Calculated properties

Calculations on ReRu (space group R-3m, rhombohedral) with PBE yield a volume of 14.4 Å³/atom. Calculations on Ni2GeSi (space group P21/m) (-1.6% biaxial strain in the (100) plane) with MACE-MPA-0 (machine-learned potential) yield an energy relative to the unstrained cell of 3.414 meV/atom and a mean in-plane stress, positive in tension of -2.648 GPa. Calculations on HfTe2 (space group P-3m1, trigonal) with optB88-vdW yield an elastic constant C13 of 10.43 GPa, an elastic constant C33 of 32.46 GPa and an elastic constant C44 of 11.36 GPa. Calculations on MgZn2Se3 (space group P3m1, trigonal) with PBE yield a density of 4.386 g/cm³, a mean distance to the nearest neighbour of 2.503 Å, a lattice constant a of 4.113 Å, a lattice constant c of 20.26 Å and a mean distance from the Se site to its 4 nearest neighbours of 2.524 Å. With PET-MAD-S 1.6 (machine-learned potential), we obtain for PbSiGe2 (space group P-4m2, tetragonal) a lowest optical phonon at the zone centre (negative if imaginary) of 59.79 cm⁻¹. Calculations on BTaC2 (space group P6_3mc, hexagonal) with PBEsol yield a volume of 10.3 Å³/atom. With PBE, we obtain for Te (space group Pm-3m, cubic) a volume of 32.7 Å³/atom. As measured, Te (P3121) has a volume of 33.94 Å³/atom (diffraction). With MACE-MPA-0+D3(BJ) (machine-learned potential), we obtain for ordered AlIn0.5Ga0.5Se3 (space group P-6m2, hexagonal) (remark: without LO-TO splitting) a highest zone-center phonon frequency of 319 cm-1. Calculations on ordered Sn0.2Si0.8C (space group I-4m2, tetragonal) ((100)-plane biaxial strain: -3%) with PBEsol yield a lattice constant c of 21.87 Å, a density of 4.477 g/cm³, a mean distance to the nearest neighbour of 1.884 Å, a shortest distance from Sn to its first shell of neighbours of 2.081 Å, a longest distance from Sn to its first shell of neighbours of 2.090 Å and a strain normal to the (100) plane of 1.283 %. Calculations on TaWVP3 (space group Cm, monoclinic) with LAK yield a density of states within about 0.2 eV of the Fermi level of 0.413 states/eV per atom. With PW91, we obtain for TaSbO5 (space group I4mm) a volume of 19.2 Å³/atom. With GFN1-xTB (tight binding), we obtain for wurtzite InAs (space group P6_3mc, hexagonal) an elastic constant C44 of 11.30 GPa, a Poisson's ratio (Hill average) of 0.373, a Vickers hardness (empirical estimate) of 2.216 GPa, a longitudinal speed of sound in a polycrystal of 3.599 km/s, a transverse speed of sound in a polycrystal of 1.618 km/s and an elastic Debye temperature of 178.7 K. In experiments on InAs (F-43m), the Poisson's ratio is 0.3, the microindentation hardness is 380 kgf/mm², the longitudinal speed of sound is 4.2 km/s and the transverse speed of sound is 2.35 km/s. In experiments on InAs (zincblende, F-43m), the Debye temperature is 251 K (0 K, from elastic constants).